According to r²SCAN+rVV10 with HSE06 band edges, Br on S's site in GeAsS (space group Pnna) (in the growth that favours it most) (remark: further charges may be stable) has a formation energy with the Fermi level at midgap of 1.14 eV.
According to r²SCAN+rVV10, the (0001) surface of Bi2AsTe (space group R-3m) (ending in half a plane of Te over Bi) has a surface formation energy of 0.48 J m-2.
At the r²SCAN+rVV10 with HSE06 band edges level, a H interstitial defect in DyAl3Cl12 (space group P3_112) (remark: 4f levels left out) shows a charge-state transition level (+1/−1) referenced to the VBM of 2.92 eV and a charge-state transition level (+1/−1) under the CBM of 2.79 eV.
According to r²SCAN with HSE06 band edges, Al replacing Zr in NZP-type RbZr2(PO4)3 (remark: further charges may be stable) has a photoluminescence linewidth at room temperature for recombination of a conduction-band electron with the defect in charge state 0 of 0.90 eV.
At the hybrid DFT (HSE06) level, a Lu–Si defect pair (Lu_Hf–Si_Hf) in m-HfO2 shows a spin magnetic moment in the 0 charge state of 1 μ_B and a spin magnetic moment in the -1 charge state of 0 μ_B.
Experimentally, CaSe (Fm-3m) has an electron affinity of 2.32 eV (temperature dependence of conductivity and thermionic emission). At the r²SCAN+rVV10 level, rock-salt CaSe(210) (a half layer of CaSe termination above CaSe, from the bulk band edges) shows an electron affinity (EA) of 2.58 eV.
According to hybrid DFT (HSE06), O on F's site next to a vacancy of Ca in CaF2 (space group Fm-3m) (remark: the host may rearrange around O_F–v_Ca(-1); O_F–v_Ca can rearrange into a lower defect) has a charge-state transition level (−1/−2) referenced to the VBM of 3.73 eV and a charge-state transition level (−1/−2) under the CBM of 5.72 eV.
At the hybrid DFT (HSE06) level, S on As's site in orpiment (As2S3) (space group P21/c) (site 4e at 0.1 0.31 0.23) shows a charge-state transition level (+1/−1) referenced to the VBM of 1.35 eV and a charge-state transition level (+1/−1) under the CBM of 1.37 eV.
At the DFT (r2SCAN) level, wurtzite BAs(10-10) (space group P6_3mc) (BAs termination above BAs) shows a surface formation energy of 1.25 J m-2.
According to RPA+ on r²SCAN's orbitals, interstitial Pd diffusion in ordered zinc-blende In0.5Ga0.5As (q=0) has an energy barrier for diffusion within the (0 0 1) plane of 0.21 eV.
According to DFT (r2SCAN), Sn on In's site next to interstitial F in InGaZnO4 (space group P2/m) (an ordered alloy) (remark: Sn_In–F_i(+1) is lower with its parts further apart; the host may rearrange around Sn_In–F_i(+1); Sn_In–F_i(0) is lower with its parts further apart; Sn_In–F_i can rearrange into a lower defect) has a charge-state transition level (+1/0) referenced to the VBM of -0.03 eV.
According to hybrid DFT (HSE06), antisite O on the As sublattice in Sr4As2O (space group I4/mmm) has a charge-state transition level (+1/0) referenced to the VBM of 1.39 eV, a charge-state transition level (+1/0) under the CBM of 0.44 eV, a charge-state transition level (0/−1) referenced to the VBM of 1.82 eV and a charge-state transition level (0/−1) under the CBM of 0.01 eV.
According to r²SCAN with HSE06 band edges, B replacing Si in anorthite (CaAl2Si2O8) (space group P-1) (2i, frac. coords. 0.4 0.76 0.45, growth conditions minimizing the defect's E_form) (remark: further charges may be stable) has a defect formation energy ΔHD,q (q = 0, EF = EV) of 2.19 eV and a defect formation energy ΔHD,q (q = -1, EF = EV) of 4.30 eV.
According to DFT (r2SCAN), a H interstitial defect in β-Si3N4 has a metastable charge-state transition level (+1/0) referenced to the VBM of 3.14 eV and a metastable charge-state transition level (0/−1) referenced to the VBM of 2.21 eV.
At the DFT (r2SCAN) level, a neutral C vacancy in Ta4NbC4 (space group I4/m) (C-rich regime) shows a formation enthalpy of 1.54 eV.
At the r²SCAN with HSE06 band edges level, Co replacing Mg in MgSc2Se4 spinel shows a charge-state transition level (0/−1) referenced to the VBM of 1.79 eV and a charge-state transition level (0/−1) under the CBM of 0.25 eV.